DFT results

## delafossite LaCuO$_{2}$ in R$\bar{3}$m, No. 166
MACE-MPA-0 (machine-learned potential) results
volume: 18.4 Å³ per atom
experiment: volume = 18.10 Å³/atom (diffraction)

## KTlO$_{2}$ in Fd$\bar{3}$m, No. 227
PBEsol+D3 results
volume: 28.2 Å³ per atom

## L21 NbFe$_{2}$Al
GGA-PBEsol results
volume: 12.5 Å³ per atom

## CuS in P4$_{2}$/mmc, No. 131
SevenNet-0 (machine-learned potential) results
volume: 18.2 Å³ per atom
experiment: CuS (P63/mmc): volume = 16.96 Å³/atom (295 K, diffraction)

## L12-ordered AgAu$_{3}$, +1% (001) biaxial strain
PBE+SOC results
volume: 17.8 Å³ per atom

## Zn4SSe2Te in C2/m
PET-OMAD-S (machine-learned potential) results
volume: 19.0 Å³ per atom

## BiI3-type VBr$_{3}$
rev-vdW-DF2 results
volume: 26.4 Å³ per atom

## BiRuO$_{3}$ in R3c, No. 161, +1.6% (0001) biaxial strain
MACE-MPA-0 (machine-learned potential) results
volume: 12.9 Å³ per atom